{"formula": "ZrIrPt", "sg": "#62", "xc": "DFT-r2SCAN", "theoretical band gap [eV]": 0.0}
{"formula": "β-ZrNCl", "xc": "DFT-HSE06", "theoretical band gap [eV]": 2.8, "measured": "band gap 3.0 eV"}
{"formula": "Li2ZnIn2O5", "sg": "#8", "xc": "DFT-HSE06", "theoretical band gap [eV]": 3.4}
{"formula": "WS3Cl", "sg": "#2", "xc": "r²SCAN+D4", "theoretical band gap [eV]": 0.9}
{"formula": "MgIn2Te2O10", "sg": "#136", "xc": "HSE06+D3", "theoretical band gap [eV]": 3.0}
{"formula": "NdThP3Se", "sg": "#11", "xc": "DFT-HSE06", "remark": "4f levels left out", "theoretical band gap [eV]": 0.2}
{"formula": "Cu4TeI2", "sg": "#164", "xc": "HSE06+D3", "theoretical band gap [eV]": 1.6}
{"formula": "WP2", "sg": "Cmc21", "xc": "DFT-r2SCAN", "theoretical band gap [eV]": 0.0, "measured": "band gap 0 eV (a metal, no gap)"}
{"formula": "Pb3(AsO4)2", "sg": "#5", "xc": "DFT-HSE06", "theoretical band gap [eV]": 4.8}
{"formula": "β-Li3TaO4", "xc": "DD-r²SCANH with spin-orbit coupling", "theoretical band gap [eV]": 7.6, "measured": "smallest direct gap 4.85 eV (diffuse reflectance)"}
{"formula": "ordered GaSb0.5P0.5", "sg": "#122", "xc": "r²SCAN+rVV10", "theoretical band gap [eV]": 1.2}
{"formula": "Cs2PdCl4", "sg": "#139", "xc": "DFT-HSE06", "theoretical band gap [eV]": 3.4}
{"formula": "CsInZr2O6", "sg": "#2", "xc": "DFT-HSE06", "theoretical band gap [eV]": 5.4}
{"formula": "Mg7O6(OH)2", "sg": "P-3m1", "xc": "DFT-r2SCAN", "theoretical band gap [eV]": 5.2}
{"formula": "PbAc2I2", "sg": "P-3m1", "xc": "vdW-DF-cx", "theoretical band gap [eV]": 0.3}
{"formula": "BiRh2Te2", "sg": "#194", "xc": "DFT-r2SCAN", "theoretical band gap [eV]": 0.0}
{"formula": "ScF3", "sg": "Pm-3m", "xc": "GW (G0W0 from r²SCAN)", "theoretical band gap [eV]": 11.7}
{"formula": "Sr(SCN)2", "sg": "#15", "xc": "DFT-HSE06", "theoretical band gap [eV]": 5.0}
{"formula": "Sr(OH)Cl", "sg": "P63mc", "xc": "DFT-r2SCAN", "theoretical band gap [eV]": 5.7}
{"formula": "BaHo2NiO5", "sg": "P4/mbm", "xc": "DFT-HSE06", "remark": "4f levels left out", "theoretical band gap [eV]": 4.4}
{"formula": "InOCl", "sg": "#129", "xc": "HSE06+D3", "theoretical band gap [eV]": 1.6}
{"formula": "Pd2Pb2As", "sg": "#36", "xc": "r²SCAN+rVV10", "theoretical band gap [eV]": 0.0}
{"formula": "LiBiO2", "sg": "#72", "xc": "DFT-HSE06", "theoretical band gap [eV]": 3.2}
{"formula": "ThCr2Si2-type BaRu2As2", "xc": "DFT-PBE", "theoretical band gap [eV]": 0.0, "measured": "band gap 0 eV (metallic, no gap)"}